Calculated properties

At the r2SCAN+rVV10 level, monoclinic bismuth dioxide (100) covered by cubic gold(111) shows a minimum distance across the interface d_min of 3.02 angstrom and an interface dipole Δ of 1.01 eV.
According to r2SCAN, wurtzite aluminum nitride (P63mc) has a mean atomic volume of 10.4 Å³ per atom. When it is measured, the volume is 10.43 Å³/atom (diffraction).
According to r2SCAN+rVV10, cubic TiW(111) [bcc (111)] covered by hexagonal titanium(0001) has a work of interfacial separation of 4.88 J/m², a minimum distance across the interface d_min of 2.49 angstrom and a work function difference (Ti minus TiW) of 0.221 eV.
According to r2SCAN+rVV10, hexagonal terbium(0001) covered by orthorhombic copper diselenide (101) has a work of interfacial separation of 3.99 J/m², a minimum distance across the interface d_min of 2.66 angstrom and a work function difference (CuSe2 minus Tb) of 1.84 eV.